Simulation summary

formula	symmetry	method	remark	ΔEf [eV/atom]	experimental value
trigonal Al3La2LuO9	No. 164	DFT (r2SCAN)	-	-3.54	-
L12 FePt3	Pm-3m	DFT (PBE)	not the ground state	-0.20	formation enthalpy = -82.6 kJ/mol (give or take 0.024)
hexagonal In7Li	No. 187	MACE-MPA-0 (machine-learned potential)	-	-0.05	-
CaZn3Cr4O12	Im-3	PBE+U	-	-2.04	-
SbBN2	Pmmn	PET-OMat-S (machine-learned potential)	doubtful: it includes the strain energy of another functional's geometry	0.19	-
trigonal HfN6Si4Zr	No. 156	DFT (PBEsol)	-	-0.83	-
monoclinic AlGaInScSe6	No. 8	DFT (PBE)	-	-0.79	-
trigonal Cd3S2Se2Zn	No. 156	SCAN	doubtful: it includes the strain energy of another functional's geometry	-0.75	-
monoclinic Fe2Mn	No. 12	DFT (PBE)	doubtful: it includes the strain energy of another functional's geometry	0.04	-
InSb-I	-	SCAN	doubtful: it includes the strain energy of another functional's geometry	-0.17	formation enthalpy = -30.5 kJ/mol
trigonal BaLi2S2	No. 164	PET-OMAD-S+D3(BJ) (machine-learned potential)	-	-1.75	-
TaVO5	Pmm2	DFT (LDA)	-	-2.85	-
tetragonal O8SiTa2Zr	No. 115	DFT (PBEsol)	doubtful: it includes the strain energy of another functional's geometry	-2.63	-
ZrTiN2	P4/mmm	PET-OMat-S (machine-learned potential)	-	-1.73	-
cubic BaSnO3	Pm-3m	DFT (PBE)	doubtful: it includes the strain energy of another functional's geometry	-2.19	-
rhombohedral SSb2Te2	No. 160	PBEsol+D3(BJ)	-	-0.18	-